DFT (PBEsol) gives Na2HgSiO4 (No. 20) (remark: doubtful: two programs disagree under PBEsol) a m_h* (harmonic average over directions) of 3.369 m₀.
DFT (PBEsol) gives Ba2SnTiO6 (No. 38) (under uniaxial strain of +1.5% in the [001] direction, other dimensions fixed) (remark: doubtful) a m_h* (harmonic average over directions) of 1.141 m₀.
DFT (PBE) predicts that ordered Cd0.25Zn0.75O (No. 38) (same cell size and shape as MgZn3O4) has a m_h* (harmonic average over directions) of 0.268 m₀.
GFN1-xTB (tight binding) gives a 2D sheet of ordered MoS0.5Se1.5 (in-plane ε_xx = ε_yy = -0.8%) (remark: doubtful) a m_h* (harmonic average over directions) of 2.365 m₀.
PBEsol+D3 gives NaLuS2 (sodium lutetium sulfide) (No. 166) (+2.4% shear deformation between [1-100] and [11-20]) a m_h* (harmonic average over directions) of 0.510 m₀, a strain-induced change in total energy of 1.563 meV per atom and a τ of 1.153 GPa.
DFT (LDA) gives GeSi2O6 (No. 21) (under uniaxial strain of +1% in the [001] direction, other dimensions fixed) (remark: doubtful) a m_h* (harmonic average over directions) of 2.812 m₀.
r2SCAN+D3(BJ)-ATM predicts that La2Si2O7 (lanthanum disilicate) (No. 11) (+1.5% equibiaxial strain in (001)) has a m_h* (harmonic average over directions) of 1.921 m₀, a strain-induced change in total energy of 3.665 meV per atom and a mean biaxial stress (tension positive) of 2.701 GPa.
DFT (r2SCAN) predicts that BaSc2ZrO6 (No. 155) (remark: doubtful) has a m_h* (harmonic average over directions) of 1.032 m₀.
PBE+rVV10L predicts that ordered In0.25Ga0.75Se (No. 156) has a m_h* (harmonic average over directions) of 0.199 m₀.
DFT (PBE) predicts that ordered Hf0.5Zr0.5O2 (No. 59) (biaxially strained by +2.4% in the (001) plane, cell otherwise fixed) (remark: doubtful) has a m_h* (harmonic average over directions) of 1.450 m₀.
DFT (PBE) gives chalcopyrite copper aluminum disulfide (No. 122) (uniaxial strain ∥ [100]: -1%) a m_h* (harmonic average over directions) of 0.727 m₀, a strain-induced change in total energy of 0.379 meV per atom and a σ (uniaxial, tension positive) of -0.603 GPa. In the lab, unstrained CuAlS2 (I-42d) shows a hole mass of 1.1 m_e (single crystal, heavy holes, topmost valence band V1, from exciton translation mass 1.0-1.3, exciton reflectivity analysis).
DFT (LDA) predicts that GaAlO3 (No. 155) (remark: doubtful) has a m_h* (harmonic average over directions) of 1.508 m₀.
DFT (PBE) gives Lu4AlNbO10 (No. 9) (+3% equibiaxial strain in (001)) a m_h* (harmonic average over directions) of 3.739 m₀ and a mean biaxial stress (tension positive) of 4.440 GPa.
DFT (PBE) gives Hf2ZrTiO8 (Pmm2) (at 5 GPa) (remark: doubtful: the differences between the cells may be largely numerical noise or rounding) a m_h* (harmonic average over directions) of 1.195 m₀.
DFT (PBE) gives ordered GaP0.25As0.75 (No. 38) a m_h* (harmonic average over directions) of 0.077 m₀.
DFT (LDA) gives cuprite cuprous oxide (under uniaxial strain of +2% in the [110] direction, other dimensions fixed) a m_h* (harmonic average over directions) of 0.366 m₀, a strain-induced change in total energy of 1.987 meV per atom and a σ (uniaxial, tension positive) of 2.612 GPa. Experimentally, unstrained Cu2O (cuprite, Pn-3m) has a hole mass of 0.58 m_e.